Computed values

Q: What does PBE+U give for cubic FeSbV?
A: The volume is 16.2 Å³ per atom.

Q: What does PBE+U give for Sr6V5O15 in P1?
A: The volume is 13.9 Å³ per atom.

Q: What does rVV10 give for trigonal ClIn2N in P3m1?
A: The volume is 24.2 Å³ per atom.

Task: estimate the MACE-MPA-0 (machine-learned potential) result for tetragonal BaO6SnSrZr in P4/nmm.
Answer: volume 14.7 Å³ per atom

Task: estimate the PBEsol result for rhombohedral AlGaO3 in R3c ((10-10) in-plane biaxial strain of -0.75%).
Answer: volume 9.0 Å³ per atom

Task: estimate the PET-OMat-S (machine-learned potential) result for tetragonal GdNaO2 in I4_1/amd ((001) in-plane biaxial strain of +3%).
Answer: volume 14.9 Å³ per atom
In experiments on unstrained GdNaO2 (I41/amd), the volume is 14.28 Å³/atom (diffraction).

Q: What does PET-OMat-S (machine-learned potential) give for NbCoSi in P-62m?
A: The volume is 13.6 Å³ per atom.

Task: estimate the PBE result for monoclinic Mg7O8Zn in P2/m ((010) in-plane biaxial strain of -3%).
Answer: volume 9.2 Å³ per atom